Simulation summary

* tetragonal BaCaOSe (P4/mmm), at 1.5 GPa: DFT (PBE) change in volume -2.838 %
* monoclinic Ta2W2MoN5 (C2), at 2 GPa: DFT (PBEsol) longest distance from N to its first shell of neighbours 2.216 Å, change in volume -0.511 %
* coesite (SiO2) (C2/c), +1.5% biaxial strain in the (001) plane: DFT (r2SCAN) lattice constant a 7.258 Å, lattice constant b 12.59 Å, lattice constant c 7.126 Å, density 2.837 g/cm³, mean distance to the nearest neighbour 1.616 Å, shortest distance from Si to its first shell of neighbours 1.611 Å [experiment: SiO2 (C2/c): a = 7.146, b = 12.392, c = 7.178 Å (single crystal, single-crystal X-ray diffraction, on the paper's own axes); unstrained SiO2 (α tridymite, C2/c): density 2270 kg/m³]
* trigonal In4YSc3N8 (P3m1): PET-OMat-S (machine-learned potential) elastic constant C44 42.51 GPa, Poisson's ratio (Hill average) 0.343, longitudinal speed of sound in a polycrystal 5.795 km/s, transverse speed of sound in a polycrystal 2.833 km/s, elastic Debye temperature 378.3 K
* LiCu2 (P6/mmm): DFT (r2SCAN) (remark: doubtful) mean Fermi velocity 9.556 10⁵ m/s
* InAl2PAs2 (I-4m2), at 2 GPa: PW91 volume 23.6 Å³ per atom
* Pb3S2Te (Cmmm): r2SCAN+rVV10 volume 29.1 Å³ per atom
* anti-K2NiF4-type Sr4Sb2O: PBE+D3(BJ) mean electron effective mass 0.21 electron masses
* monoclinic W2SSe3 (P2/m), +2% biaxial strain in the (001) plane: GW (G0W0 from PBE) calculated band gap 1.09 eV
* rhombohedral CaTiO3 (R3m): PBE0 calculated band gap 4.57 eV [experiment: CaTiO3 (orthorhombic, Pnma): band gap 3.6 eV]
* fluorite-type CoSi2 (Fm-3m), +2.25% shear strain between [110] and [001]: DFT (PBE) calculated band gap 0.00 eV
* hexagonal BN (P-6m2), -2.4% biaxial strain in the (0001) plane, other dimensions held: GFN1-xTB (tight binding) calculated smallest direct gap 4.162 eV [experiment: BN (hexagonal (h-BN), P63/mmc): smallest direct gap 6.45 eV (film, doped, 300 K, photocurrent excitation spectroscopy)]
* rhombohedral MnSe (R-3m), -1% biaxial strain in the (0001) plane: vdW-DF net magnetic moment 0.00 μB per atom
* rhombohedral MnNiSe2 (R3m): rev-vdW-DF2 density 5.739 g/cm³, mean distance to the nearest neighbour 2.361 Å, lattice constant a 3.814 Å, lattice constant c 18.71 Å, mean distance from the Se site to its 4 nearest neighbours 2.392 Å
* cubic PdSi (P213): DFT (PBE) bulk modulus 148 GPa
* monoclinic Ga3Al3Sb3Bi2As (Cm), at 6 GPa: DFT (LDA) hole mass (harmonic mean over directions) 0.153 m_e
* GeS, free-standing 2D crystal: DFT (PBE) (remark: doubtful) mean electron effective mass 0.29 electron masses
* hexagonal MoPtS4 (P-6m2), +1.6% uniaxial strain along [11-20]: PBE+D3(BJ) volume 18.0 Å³ per atom
* monoclinic HfTiRu2O8 (P2/m): DFT (PBEsol) calculated band gap 0.00 eV
* NaCr2O4 (I41/amd), on the lattice of NaMo2O4: DFT (PBEsol) calculated band gap 0.00 eV
* LiBiCr4O8 (I-4m2): DFT (PBEsol) volume 11.1 Å³ per atom
* triclinic Cs4FeGe2O7 (P-1): DFT (r2SCAN) calculated gap between filled and empty bands at the mesh's k-points, which can be wider than the band gap (0 if under 0.1 eV) 1.85 eV
* cubic Sn4SeS3 (Pm-3m): MACE-MPA-0 (machine-learned potential) lowest optical phonon at the zone centre (negative if imaginary) -86.54 cm⁻¹
* β-Ta (P42/mnm), -1% biaxial strain in the (001) plane: SevenNet-0 (machine-learned potential) energy relative to the unstrained cell 2.261 meV/atom, mean in-plane stress, positive in tension -1.955 GPa